Calculated properties

| compound | symmetry | theory | remark | result | measured |
|---|---|---|---|---|---|
| SrFeO4 | I41/a | r2SCAN+U | - | highest magnetic moment on any atom 1.43 μB; spontaneous magnetization 0.00 T; energy by which FM order is favored over the best competing order -7.5 meV per magnetic atom | - |
| MnFeSiO4 | P2_1 | r2SCAN+U | - | highest magnetic moment on any atom 4.20 μB; spontaneous magnetization 0.00 T; energy by which FM order is favored over the best competing order -25 meV per magnetic atom | - |
| MoCl3 (molybdenum(III) chloride) | Pm-3m | r2SCAN+rVV10 | - | highest magnetic moment on any atom 1.91 μB; spontaneous magnetization 0.00 T; energy by which FM order is favored over the best competing order -241 meV per magnetic atom | - |
| SrTcGe | P4/nmm | r2SCAN | the magnetic order is undecided | highest magnetic moment on any atom 1.06 μB; spontaneous magnetization 0.00 T; modulus of the electron spin polarization P(E_F) 0.0 %; energy by which FM order is favored over the best competing order -1 meV per magnetic atom | - |
| Na2MnSnS4 | I-4 | r2SCAN | - | highest magnetic moment on any atom 4.19 μB; spontaneous magnetization 0.00 T; energy by which FM order is favored over the best competing order -7 meV per magnetic atom | - |
| rhombohedral TiF3 | R-3c | r2SCAN | - | highest magnetic moment on any atom 0.72 μB; spontaneous magnetization 0.20 T; energy by which FM order is favored over the best competing order 8 meV per magnetic atom | - |
| K2Mn3FeAs4 | P42/mcm | r2SCAN | - | highest magnetic moment on any atom 3.97 μB; spontaneous magnetization 0.00 T; modulus of the electron spin polarization P(E_F) 11 % | - |
| Sc2Mn3Os | P63/mmc | r2SCAN | - | highest magnetic moment on any atom 3.16 μB; spontaneous magnetization 0.00 T; modulus of the electron spin polarization P(E_F) 0.0 %; energy by which FM order is favored over the best competing order -281 meV per magnetic atom | - |
| Eu(OH)Cl | P6_3mc | r2SCAN+rVV10 | - | highest magnetic moment on any atom 6.71 μB; spontaneous magnetization 1.16 T; energy by which FM order is favored over the best competing order 2 meV per magnetic atom | - |
| K3V3O8 | P-3m1 | r2SCAN+U | - | highest magnetic moment on any atom 1.48 μB; spontaneous magnetization 0.00 T; energy by which FM order is favored over the best competing order -4 meV per magnetic atom | - |
| filled skutterudite NdFe4Sb12 | - | r2SCAN | 4f moments left out | highest magnetic moment on any atom 1.24 μB; spontaneous magnetization 0.00 T; modulus of the electron spin polarization P(E_F) 0.0 %; energy by which FM order is favored over the best competing order -28 meV per magnetic atom | ordered moment = 2.04 μB (filled skutterudite, LaFe4P12-type, for Nd, earlier measurement quoted) |
| Sc2MnFeC2 | P-42m | r2SCAN | - | highest magnetic moment on any atom 2.68 μB; spontaneous magnetization 0.00 T; modulus of the electron spin polarization P(E_F) 0.0 %; energy by which FM order is favored over the best competing order -285.1 meV per magnetic atom | - |